Simulation summary

Q: What does r²SCAN give for ZrFe2Cu [R3m]?
A: The atomic volume is 14.3 A^3/atom.

Task: estimate the r²SCAN result for magnesium tantalum nitride (Mg₄TaN₄) [C2/m, No. 12].
Answer: atomic volume 12.0 A^3/atom

Task: estimate the r2SCAN+rVV10 result for indium uranium oxide (In₂UO₆) [P321, No. 150].
Answer: atomic volume 13.3 A^3/atom

Task: estimate the r²SCAN result for zirconium tungsten nitride (ZrWN₂) [C2/m, No. 12].
Answer: atomic volume 11.1 A^3/atom

Task: estimate the r²SCAN result for HfW2O6 [P21/c].
Answer: atomic volume 11.6 A^3/atom

Task: estimate the r²SCAN result for niobium fluoride (NbF) [P1, No. 1].
Answer: atomic volume 18.8 A^3/atom

Task: estimate the r2SCAN+rVV10 result for TiTaBi₂ intermetallic [Cm, No. 8].
Answer: atomic volume 22.4 A^3/atom

Q: What does r²SCAN give for LaAs [Cmcm]?
A: The atomic volume is 28.3 A^3/atom.
As measured, LaAs (Fm-3m) has a volume of 28.72 Å³/atom (diffraction).

Q: What does r2SCAN+rVV10 give for copper gold tantalum selenide (CuAuTa₂Se₅) [P2₁/m, No. 11]?
A: The atomic volume is 21.6 A^3/atom.

Task: estimate the r²SCAN result for La₂Fe₂GaGe₂Si [P1, No. 1].
Answer: atomic volume 19.8 A^3/atom

Task: estimate the r2SCAN+U result for MnCrOF2 [P21].
Answer: atomic volume 12.2 A^3/atom

Q: What does r²SCAN give for Mn₂ZnAl intermetallic [Fm3̄m, No. 225]?
A: The atomic volume is 14.1 A^3/atom.

Task: estimate the r2SCAN+rVV10 result for copper aluminum arsenide (Cu₃AlAs₂) [P6₃/mmc, No. 194].
Answer: atomic volume 15.6 A^3/atom

Task: estimate the r2SCAN+rVV10 result for scandium titanium phosphide (ScTi₄P₅) [P6₃/mmc, No. 194].
Answer: atomic volume 16.0 A^3/atom

Task: estimate the r²SCAN result for CsBaSi₂NH₆F₂₂ [P1, No. 1].
Answer: atomic volume 14.4 A^3/atom

Q: What does r²SCAN give for scandium nickel silicide (Sc₄Ni₁₈Si₁₃) [C2/m, No. 12] (no spin)?
A: The atomic volume is 12.4 A^3/atom.

Q: What does r²SCAN give for TiV5ZnGa [Cmmm]?
A: The atomic volume is 14.3 A^3/atom.

Task: estimate the r²SCAN result for barium nickel ruthenium telluride (Ba₂NiRuTe₆) [P2₁, No. 4].
Answer: atomic volume 31.9 A^3/atom

Task: estimate the r²SCAN result for lithium bismuth oxide (Li₅BiO) [P2₁/c, No. 14].
Answer: atomic volume 17.4 A^3/atom

Q: What does r2SCAN+rVV10 give for BiOS [P1, No. 1]?
A: The atomic volume is 19.6 A^3/atom.

Q: What does r²SCAN give for low-cristobalite AlPO₄ [C222₁, No. 20]?
A: The atomic volume is 14.6 A^3/atom.
Experimentally, AlPO4 (P3121) has a volume of 12.86 Å³/atom (diffraction).

Q: What does r²SCAN give for V4ZnSi3 [I4/mcm]?
A: The atomic volume is 13.1 A^3/atom.

Q: What does r²SCAN give for LiMnOs₃ intermetallic [P2/c, No. 13]?
A: The atomic volume is 14.6 A^3/atom.

Task: estimate the r²SCAN result for Cs₂Au₄Sn intermetallic [F4̄3m, No. 216].
Answer: atomic volume 34.7 A^3/atom